{"compound": "Au3Y3Sb4", "space_group": "#220", "method": "HSE06@PBE", "theoretical minimum direct energy gap [eV]": 1.123}
{"compound": "alpha-PbO2-type SnO2", "system": "+1% (010) biaxial strain", "method": "PET-MAD-S 1.6 (machine-learned potential)", "V/N [Å^3/atom]": 12.0, "expt.": "unstrained SnO2 (P42/mnm): volume = 11.97 Å³/atom (diffraction)"}
{"compound": "TaAgO3", "space_group": "#167", "system": "under uniaxial strain of +4.5% in the [1-100] direction", "method": "PBEsol", "average transverse strain [%]": -1.904}
{"compound": "AlScO3", "space_group": "#221", "method": "MACE-MPA-0 (machine-learned potential)", "modulus of rigidity (Hill average) [GPa]": 124.8, "aggregate Young's modulus Y (VRH) [GPa]": 313.9, "energy difference ΔE with respect to the I4/mcm phase [meV per atom]": 217.6, "Hill-averaged Poisson ratio": 0.258, "polycrystalline longitudinal sound velocity [km/s]": 9.598, "polycrystalline transverse sound velocity [km/s]": 5.480, "expt.": "AlScO3 (Pnma): transverse speed of sound = 4.86 km/s (polycrystal, bulk density 4.15 g/cm3); AlScO3 (perovskite, Pnma): shear modulus = 140 GPa (isotropic aggregate), longitudinal speed of sound = 10.08 km/s (isotropic aggregate)"}
{"compound": "MoTiCaO6", "space_group": "#149", "method": "PET-MAD-S 1.6 (machine-learned potential)", "remark": "without LO-TO splitting", "top zone-centre optical mode [cm⁻¹]": 762}
{"compound": "Sn4Cu", "space_group": "#68", "system": "+3% biaxial (010) strain at constant perpendicular cell length", "method": "PBE", "average nearest-neighbor distance [angstrom]": 2.856, "shortest Sn nearest-neighbour distance [angstrom]": 2.856, "maximum first-shell bond length around tin [angstrom]": 3.445}
{"compound": "Al7Ni", "space_group": "#139", "system": "+3.6% (001) biaxial strain", "method": "PBEsol", "remark": "without LO-TO splitting", "top zone-centre optical mode [cm⁻¹]": 345}
{"compound": "ZnS", "space_group": "P63mc", "system": "started as P63mc (form 1)", "method": "PBEsol", "V/N [Å^3/atom]": 19.3, "expt.": "volume = 19.78 Å³/atom (16-layer polytype, diffraction)"}
{"compound": "Mg5PbS3Se3", "space_group": "#8", "method": "GW (G₀W₀@PBE)", "theoretical VBM–CBM gap [eV]": 3.24}
{"compound": "ordered Al0.75In0.25", "space_group": "#221", "system": "+1.5% (111) biaxial strain", "method": "MACE-MPA-0 (machine-learned potential)", "remark": "without LO-TO splitting", "top zone-centre optical mode [cm⁻¹]": 219}
{"compound": "Ag3LaBa2O6", "space_group": "#123", "method": "PBEsol", "V/N [Å^3/atom]": 17.2}
{"compound": "ordered SrHf0.5Ti0.5O3", "space_group": "#123", "method": "LDA", "V/N [Å^3/atom]": 12.5}
{"compound": "GaAg4Cu2Si", "space_group": "#166", "method": "LDA", "remark": "doubtful: it includes the strain energy of another functional's geometry", "ΔHf [eV atom⁻¹]": 0.13}
{"compound": "Co2La2O3Se2", "space_group": "#139", "system": "magnetic ordering: ferromagnetic", "method": "PBE", "V/N [Å^3/atom]": 17.2, "expt.": "Co2La2O3Se2 (I4/mmm): volume = 16.95 Å³/atom (diffraction)"}
{"compound": "BePbS2", "space_group": "#140", "method": "r2SCAN+rVV10", "ΔHf [eV atom⁻¹]": -0.77}
{"compound": "InBNP", "space_group": "Cm", "method": "PBE+D3(BJ)", "density [g/cm^3]": 4.411, "average nearest-neighbor distance [angstrom]": 1.700, "lattice constant a [angstrom]": 4.142, "lattice parameter b [angstrom]": 6.128, "c lattice constant [angstrom]": 5.334, "lattice parameter β (conventional cell) [°]": 108.4}
{"compound": "BaSrTi2O6", "space_group": "Fm-3m", "system": "+1.5% biaxial strain in the (110) plane", "method": "PBE", "V/N [Å^3/atom]": 13.0}
{"compound": "TiNb3O8", "space_group": "#65", "method": "PBEsol", "V/N [Å^3/atom]": 11.4}
{"compound": "Sc2InGaO6", "space_group": "P-6m2", "method": "rSCAN", "V/N [Å^3/atom]": 12.0}
{"compound": "cubic AlLaO3", "space_group": "#221", "system": "-2% (001) biaxial strain", "method": "PBE", "ΔE vs. the undeformed cell [meV per atom]": 10.95, "average in-plane stress (σxx + σyy)/2 (tensile > 0) [GPa]": -8.036}
{"compound": "ordered Sn0.5Ge0.25Si0.25", "space_group": "#156", "method": "LAK", "remark": "doubtful: it includes the strain energy of another functional's geometry", "ΔHf [eV atom⁻¹]": 0.14}
{"compound": "GeBiSbTe4", "system": "sheet", "method": "PBEsol", "remark": "doubtful", "ionization potential (IP) [eV]": 5.16}
{"compound": "RuHfCa2O6", "space_group": "#12", "method": "vdW-DF2", "ΔHf [eV atom⁻¹]": -2.96}
{"compound": "Pb3SeTe2", "space_group": "#15", "method": "GFN1-xTB (tight binding)", "energy per atom referenced to the Immm atomic arrangement [meV per atom]": -10.55}
{"compound": "Co2AgCu", "space_group": "P-6m2", "system": "on the lattice of Co2AgAl", "method": "PBE", "remark": "doubtful", "net spin moment [μ_B/atom]": 0.84}
{"compound": "MgCaAsI", "space_group": "#25", "system": "+1% (001) biaxial strain", "method": "PBEsol", "remark": "without LO-TO splitting", "top zone-centre optical mode [cm⁻¹]": 331}
{"compound": "B2PN", "system": "nanosheet, +0.8% uniaxial strain along the shortest lattice vector", "method": "PBE", "electron affinity (EA) [eV]": 3.20}
{"compound": "BiFeSrBaO6", "space_group": "#216", "system": "+2.4% (001) biaxial strain", "method": "LDA", "remark": "not the ground state", "maximum local spin moment [Bohr magnetons]": 2.496}
{"compound": "ordered Sn0.1Si0.4Ge0.5", "space_group": "#8", "system": "under uniaxial strain of +1.5% in the [001] direction", "method": "PBE", "ΔE vs. the undeformed cell [meV per atom]": 2.219, "uniaxial stress (tension positive) [GPa]": 2.081}
{"compound": "defect chalcopyrite Ga2ZnS4", "space_group": "#82", "system": "under uniaxial strain of -0.5% in the [100] direction", "method": "GLLB-SC", "directionally averaged hole effective mass (harmonic mean) [m0]": 0.505}
{"compound": "Hf2SnN4", "space_group": "#74", "method": "PBE", "theoretical VBM–CBM gap [eV]": 1.47}
{"compound": "ReMoS2Se2", "space_group": "#156", "method": "PBE+D3(BJ)", "ΔHf [eV atom⁻¹]": -0.55}